First-principles data

formula; space group; system; experiment; theory; remark; result
LiOsO3; R-3c; -1.5% biaxial strain in the (10-10) plane; unstrained LiOsO3 (centrosymmetric R-3c): a = 5.07, c = 13.224 Å (300 K, neutron diffraction); DFT-PBEsol; -; "lattice parameter c 12.82 Å; density ρ 8.485 g cm⁻³; average nearest-neighbor distance ⟨dNN⟩ 1.897 Å; shortest Li–neighbor distance in the first coordination shell 1.883 Å; longest Li–X distance (X = first-shell neighbor) 1.894 Å; perpendicular strain ε⊥ along the (10-10) normal 1.408 %"
rhombohedral intermetallic MgAl; R-3m, no. 166; -; -; DFT-PBE; doubtful; lattice parameter c 14.69 Å
tetragonal intermetallic WCoCuAl; P4mm, no. 99; +1% uniaxial strain along [100]; -; DFT (r2SCAN); -; "lattice parameter c 6.428 Å; density ρ 10.90 g cm⁻³; average nearest-neighbor distance ⟨dNN⟩ 2.465 Å; shortest Cu–neighbor distance in the first coordination shell 2.474 Å; longest Cu–X distance (X = first-shell neighbor) 2.825 Å; mean lateral strain ε_lat -0.369 %"
Ba4CaO5; I4/mmm; +1.6% biaxial strain in the (100) plane; -; DFT-PBE; -; "lattice parameter c 27.95 Å; density ρ 5.221 g cm⁻³; average nearest-neighbor distance ⟨dNN⟩ 2.580 Å; shortest Ba–neighbor distance in the first coordination shell 2.567 Å; longest Ba–X distance (X = first-shell neighbor) 3.184 Å; perpendicular strain ε⊥ along the (100) normal -1.006 %"
tetragonal titanium tantalum oxide (TiTaO4); I-4m2, no. 119; +3% uniaxial strain along [100]; -; DFT-PBE; -; "lattice parameter c 9.588 Å; density ρ 6.462 g cm⁻³; average nearest-neighbor distance ⟨dNN⟩ 1.991 Å; shortest O–neighbor distance in the first coordination shell 1.976 Å; longest O–X distance (X = first-shell neighbor) 2.143 Å; mean lateral strain ε_lat -2.174 %"
In2GaP2As; P3m1; +2% biaxial strain in the (10-10) plane; -; DFT-PBEsol; -; "lattice parameter c 10.31 Å; density ρ 4.801 g cm⁻³; average nearest-neighbor distance ⟨dNN⟩ 2.506 Å; shortest As–neighbor distance in the first coordination shell 2.478 Å; longest As–X distance (X = first-shell neighbor) 2.593 Å; perpendicular strain ε⊥ along the (10-10) normal -1.442 %"
gamma-CuTi; P4/nmm, no. 129; -1.6% uniaxial strain along [100]; "unstrained CuTi (B11, P4/nmm): a = 3.12, c = 5.92 Å; unstrained CuTi (amorphous): density 6.25 g/cm³"; DFT-PBE; -; "lattice parameter c 5.963 Å; density ρ 6.415 g cm⁻³; average nearest-neighbor distance ⟨dNN⟩ 2.603 Å; shortest Ti–neighbor distance in the first coordination shell 2.643 Å; longest Ti–X distance (X = first-shell neighbor) 3.182 Å; mean lateral strain ε_lat 0.599 %"
tetragonal cesium copper chloride (Cs2CuCl4); I4/mmm, no. 139; -; -; DFT-PBEsol; doubtful; lattice parameter c 16.30 Å
tetragonal H2O; P4_2nm, no. 102; +2.4% uniaxial strain along [001]; unstrained H2O (ice, P63/mmc): density 0.9 g/cm³ (approximate); r²SCAN+D3(BJ); -; "lattice parameter c 3.233 Å; density ρ 1.680 g cm⁻³; average nearest-neighbor distance ⟨dNN⟩ 0.984 Å; shortest H–neighbor distance in the first coordination shell 0.984 Å; longest H–X distance (X = first-shell neighbor) 0.984 Å; mean lateral strain ε_lat -0.921 %"
hexagonal intermetallic LaNi2Zn; P6_3/mmc, no. 194; -1.5% biaxial strain in the (10-10) plane; -; DFT-PBE; -; "lattice parameter c 16.24 Å; density ρ 8.151 g cm⁻³; average nearest-neighbor distance ⟨dNN⟩ 2.627 Å; shortest Ni–neighbor distance in the first coordination shell 2.499 Å; longest Ni–X distance (X = first-shell neighbor) 2.672 Å; perpendicular strain ε⊥ along the (10-10) normal 1.429 %"
TiNbN2; P4/mmm; -1% uniaxial strain along [100]; -; DFT-PBE; -; "lattice parameter c 4.329 Å; density ρ 6.867 g cm⁻³; average nearest-neighbor distance ⟨dNN⟩ 2.164 Å; shortest Nb–neighbor distance in the first coordination shell 2.164 Å; longest Nb–X distance (X = first-shell neighbor) 2.171 Å; mean lateral strain ε_lat 0.337 %"
trigonal intermetallic Sr2In2AlPb; P3m1, no. 156; -; -; DFT-PBE; doubtful; lattice parameter c 8.615 Å
hexagonal ordered Ta0.5Nb0.5Co3; P-6m2, no. 187; -0.75% uniaxial strain along [11-20]; -; DFT-PBE; -; "lattice parameter c 4.151 Å; density ρ 10.92 g cm⁻³; average nearest-neighbor distance ⟨dNN⟩ 2.471 Å; shortest Ta–neighbor distance in the first coordination shell 2.564 Å; longest Ta–X distance (X = first-shell neighbor) 2.602 Å; mean lateral strain ε_lat 0.205 %"
rhombohedral potassium lanthanum telluride (KLaTe2); R-3m, no. 166; +2% uniaxial strain along [1-100]; unstrained KLaTe2 (R-3m): a = 4.66, c = 24.41 Å; DFT-PBE; -; "lattice parameter c 24.50 Å; density ρ 4.492 g cm⁻³; average nearest-neighbor distance ⟨dNN⟩ 3.339 Å; shortest K–neighbor distance in the first coordination shell 3.596 Å; longest K–X distance (X = first-shell neighbor) 3.614 Å; mean lateral strain ε_lat -0.560 %"
rhombohedral BiSb3Se6; R3m, no. 160; -3% biaxial strain in the (0001) plane; -; PBE+D3(BJ); -; "lattice parameter c 58.07 Å; density ρ 6.712 g cm⁻³; average nearest-neighbor distance ⟨dNN⟩ 2.825 Å; shortest Sb–neighbor distance in the first coordination shell 2.778 Å; longest Sb–X distance (X = first-shell neighbor) 2.959 Å; perpendicular strain ε⊥ along the (0001) normal 3.182 %"
hexagonal SiO2; P6_322, no. 182; -1.2% biaxial strain in the (10-10) plane; "unstrained SiO2 (amorphous, fused quartz): density 2.2 g/cm³ (298 K); unstrained SiO2 (tridymite, hexagonal P6322): a = 5.05, c = 8.25 Å (high-temperature form, exists 350-465 C)"; DFT-PBE; -; "lattice parameter c 8.525 Å; density ρ 2.097 g cm⁻³; average nearest-neighbor distance ⟨dNN⟩ 1.615 Å; longest Si–X distance (X = first-shell neighbor) 1.623 Å"
tetragonal intermetallic TiTaMo6; P4/mmm, no. 123; +1% uniaxial strain along [100]; -; DFT-PBE; -; "lattice parameter c 6.345 Å; density ρ 10.38 g cm⁻³; average nearest-neighbor distance ⟨dNN⟩ 2.738 Å; shortest Ti–neighbor distance in the first coordination shell 2.734 Å; longest Ti–X distance (X = first-shell neighbor) 2.763 Å; mean lateral strain ε_lat -0.332 %"
tetragonal intermetallic WNb3; P4/mmm, no. 123; +0.8% biaxial strain in the (100) plane; -; DFT-PBEsol; -; "lattice parameter c 3.263 Å; density ρ 11.28 g cm⁻³; average nearest-neighbor distance ⟨dNN⟩ 2.789 Å; shortest W–neighbor distance in the first coordination shell 2.789 Å; longest W–X distance (X = first-shell neighbor) 2.825 Å; perpendicular strain ε⊥ along the (100) normal -1.111 %"
Fe5Pt3Ni2; P4/mmm; +0.75% uniaxial strain along [100]; -; DFT-PBEsol; -; "lattice parameter c 17.98 Å; density ρ 12.98 g cm⁻³; average nearest-neighbor distance ⟨dNN⟩ 2.550 Å; shortest Ni–neighbor distance in the first coordination shell 2.493 Å; longest Ni–X distance (X = first-shell neighbor) 2.652 Å; mean lateral strain ε_lat -0.202 %"
L10 AgAu; -; -1.5% uniaxial strain along [100]; -; DFT-PBE; -; "lattice parameter c 4.245 Å; density ρ 14.24 g cm⁻³; average nearest-neighbor distance ⟨dNN⟩ 2.866 Å; shortest Au–neighbor distance in the first coordination shell 2.866 Å; longest Au–X distance (X = first-shell neighbor) 2.948 Å; mean lateral strain ε_lat 0.634 %"
trigonal intermetallic GaAl2; P-3m1, no. 164; +1.2% biaxial strain in the (0001) plane; -; DFT-PBEsol; doubtful; "lattice parameter c 6.918 Å; shortest Ga–neighbor distance in the first coordination shell 2.861 Å; longest Ga–X distance (X = first-shell neighbor) 2.898 Å; perpendicular strain ε⊥ along the (0001) normal -1.681 %"
rhombohedral titanium gallium chloride (TiGaCl6); R3, no. 146; -; -; rVV10; doubtful; lattice parameter c 17.17 Å
Zr2CN; P4/mmm; +3% biaxial strain in the (100) plane; -; DFT-PBEsol; -; "lattice parameter c 4.751 Å; density ρ 6.759 g cm⁻³; average nearest-neighbor distance ⟨dNN⟩ 2.323 Å; shortest C–neighbor distance in the first coordination shell 2.323 Å; longest C–X distance (X = first-shell neighbor) 2.375 Å; perpendicular strain ε⊥ along the (100) normal -1.536 %"
tetragonal barium strontium ruthenium oxide (BaSrRu2O6); P4/mmm, no. 123; -0.5% biaxial strain in the (100) plane; -; DFT-PBEsol; -; "lattice parameter c 7.860 Å; density ρ 7.081 g cm⁻³; average nearest-neighbor distance ⟨dNN⟩ 2.124 Å; shortest Sr–neighbor distance in the first coordination shell 2.723 Å; longest Sr–X distance (X = first-shell neighbor) 2.794 Å; perpendicular strain ε⊥ along the (100) normal 0.334 %"
trigonal MgB2F8; P-3m1, no. 164; -; -; PBE+D3(BJ); doubtful; lattice parameter c 5.835 Å
tetragonal Rb4HCl3; P4/mmm, no. 123; -0.5% biaxial strain in the (100) plane; -; DFT-PBEsol; -; "lattice parameter c 12.76 Å; density ρ 2.805 g cm⁻³; average nearest-neighbor distance ⟨dNN⟩ 3.140 Å; shortest H–neighbor distance in the first coordination shell 3.064 Å; longest H–X distance (X = first-shell neighbor) 3.228 Å; perpendicular strain ε⊥ along the (100) normal 0.400 %"
tetragonal yttrium scandium indium nitride (YScInN3); I4mm, no. 107; -2% biaxial strain in the (100) plane; -; DFT-PBE; -; "lattice parameter c 13.88 Å; density ρ 6.269 g cm⁻³; average nearest-neighbor distance ⟨dNN⟩ 2.253 Å; shortest In–neighbor distance in the first coordination shell 2.251 Å; longest In–X distance (X = first-shell neighbor) 2.474 Å; perpendicular strain ε⊥ along the (100) normal 1.176 %"
tetragonal ordered Hf0.5Zr0.5N; P4/mmm, no. 123; +2% uniaxial strain along [100]; -; DFT (r2SCAN); -; "lattice parameter c 4.542 Å; density ρ 10.41 g cm⁻³; average nearest-neighbor distance ⟨dNN⟩ 2.271 Å; shortest Hf–neighbor distance in the first coordination shell 2.271 Å; longest Hf–X distance (X = first-shell neighbor) 2.287 Å; mean lateral strain ε_lat -0.555 %"
hexagonal zirconium oxide (Zr3O); P6_322, no. 182; -0.5% uniaxial strain along [11-20]; Zr3O (P6322): a = 5.617, c = 5.185 Å (powder, doped, neutron diffraction); DFT-PBEsol; -; "lattice parameter c 5.164 Å; density ρ 6.910 g cm⁻³; average nearest-neighbor distance ⟨dNN⟩ 2.247 Å; shortest Zr–neighbor distance in the first coordination shell 2.245 Å; longest Zr–X distance (X = first-shell neighbor) 2.254 Å; mean lateral strain ε_lat 0.173 %"
rhombohedral ordered Ge0.7Si0.3; R3m, no. 160; -0.5% biaxial strain in the (11-20) plane; -; DFT-PBE; -; "lattice parameter c 48.73 Å; density ρ 4.378 g cm⁻³; average nearest-neighbor distance ⟨dNN⟩ 2.422 Å; shortest Ge–neighbor distance in the first coordination shell 2.418 Å; longest Ge–X distance (X = first-shell neighbor) 2.482 Å; perpendicular strain ε⊥ along the (11-20) normal 0.211 %"
tetragonal strontium titanium tin oxide (Sr2TiSnO6); I4/m, no. 87; +0.8% uniaxial strain along [100]; -; DFT-PBEsol; -; "lattice parameter c 8.003 Å; density ρ 5.807 g cm⁻³; average nearest-neighbor distance ⟨dNN⟩ 2.090 Å; shortest Ti–neighbor distance in the first coordination shell 1.951 Å; longest Ti–X distance (X = first-shell neighbor) 1.958 Å; mean lateral strain ε_lat -0.197 %"
tetragonal intermetallic Pt3Fe; P4/mmm, no. 123; +0.8% uniaxial strain along [100]; unstrained Pt3Fe (isoferroplatinum, Pm-3m): density 18.42 g/cm³ (calculated from X-ray cell); DFT (LDA); -; "lattice parameter c 3.793 Å; density ρ 18.91 g cm⁻³; average nearest-neighbor distance ⟨dNN⟩ 2.696 Å; shortest Fe–neighbor distance in the first coordination shell 2.696 Å; longest Fe–X distance (X = first-shell neighbor) 2.724 Å; mean lateral strain ε_lat -0.278 %"